First-principles data

Within Stillinger-Weber (force field), Hg8S6TeSe in Pm is found to have a softest optical mode frequency at q = 0 (negative if unstable) of 33.08 cm-1.

MgMnCuPt in No. 216 was studied in r2SCAN (remark: not the ground state), where its total magnetic moment per atom equals 1.08 μ_B/atom.

wolframite-type GaTaO4 in P2/c was studied in HSE06, where its lattice parameter a equals 4.596 Å, its b-axis length equals 5.572 Å, its cell length c equals 4.963 Å, its crystal density equals 8.221 g/cm^3, its ⟨d_NN⟩ equals 1.927 Å and its lattice angle β of the conventional cell equals 90.40 deg. When it is measured, a = 4.592, b = 5.569, c = 4.965 Å (powder, Rietveld refinement, on the paper's own axes).

IrMn in No. 123 (ε_biax = +0.5% in the (001) plane) was studied in HISS, where its near-Fermi-level density of states (DOS, window half-width ≈ 0.4 eV) equals 0.688 states/eV per atom and its largest on-site spin moment equals 4.064 Bohr magnetons.

Within optPBE-vdW, HfTiPt₉In in No. 139 is found to have a volume per atom of 16.3 Å³/atom.

Within r2SCAN, MnGe4Te5 in I4 (remark: not the ground state) is found to have an E_f of -0.11 eV atom⁻¹.

Within r2SCAN+D3(BJ)-ATM, Lu₆Se₅ in No. 12 is found to have a near-Fermi-level density of states (DOS, window half-width ≈ 0.4 eV) of 0.524 states/eV per atom.

perovskite KNiF₃ (ε_biax = +0.75% in the (001) plane) was studied in WC, where its total magnetic moment per atom equals 0.00 μ_B/atom.

Within PBEsol+SOC, CoPt₂Pd₂ in No. 139 is found to have a computed energy gap of 0.00 eV.

CdSc₂Zr in No. 123 (ε_biax = +2.25% in the (001) plane) was studied in N12, where its volume per atom equals 22.6 Å³/atom.

Within TPSS, SbO₂ in No. 141 is found to have a volume per atom of 15.7 Å³/atom. In experiments on SbO2 (Pna21), the volume is 12.90 Å³/atom (diffraction).

Within HSE06, CaPdAl₂Ge in No. 107 is found to have a volume per atom of 19.0 Å³/atom.

Within LDA, PtAgCuAl in No. 47 is found to have a near-Fermi-level density of states (DOS, window half-width ≈ 0.2 eV) of 0.379 states/eV per atom and a mean Fermi velocity ⟨v_F⟩ of 6.907 10⁵ m/s.

Within rVV10, C₁₈H₁₂F₄ in No. 2 (+2% axial strain along [010] at fixed cross-section) is found to have a strain energy of 0.172 meV per atom and a uniaxial stress σ (positive in tension) of 0.364 GPa.

Within r2SCAN+D3(BJ), SbGaS₂Se in No. 36 is found to have a volume per atom of 25.2 Å³/atom.

Pt₂In₃ in No. 164 ([112̄0] axis strained uniaxially by -2%) was studied in SevenNet-0 (machine-learned potential), where its volume per atom equals 20.8 Å³/atom.

Within PBEsol, La₂Ir₃CuIn₄ in No. 115 (remark: without LO-TO splitting) is found to have an ω_max(Γ) of 208 cm-1.

Within HSE06+D3(BJ), W₃TaS₂Se₄Te₂ in No. 156 (P3m1-type order, 8% pairs of dissimilar atoms) (remark: doubtful: it includes the strain energy of another functional's geometry) is found to have a configurational energy relative to the ordered P3m1 structure containing 0% unlike pairs of -1.872 meV per atom.

Within LDA, GeSi7C2 in Cm (on the lattice of SnSi7C2) is found to have a near-Fermi-level density of states (DOS, window half-width ≈ 0.2 eV) of 0.038 states/eV per atom.

Cs₂UO₂Cl₄ in No. 12 (ε_biax = +4.5% in the (010) plane) was studied in PBEsol, where its softest optical mode frequency at q = 0 (negative if unstable) equals 18.34 cm-1, its relative permittivity ε_r (electronic contribution, averaged over directions) equals 2.855 and its n_avg (long-wavelength limit, mean over directions) equals 1.690. When unstrained Cs2UO2Cl4 (C2/m) is measured, the refractive index is 1.608 (at 589 nm, least principal value).

Ag2ZnGeS2Se2 in Fmm2 was studied in r2SCAN0, where its computed energy gap equals 2.04 eV.

Within HSEsol, TaCoPd₆ in No. 187 (keeping the TaNbPd₆ lattice) is found to have a total magnetic moment per atom of 0.31 μ_B/atom.

TiPtSi2 in Pmmm was studied in LAK, where its E_f equals -0.45 eV atom⁻¹.

Within HSE06, ScCu₄Cd in No. 216 is found to have a volume per atom of 14.7 Å³/atom.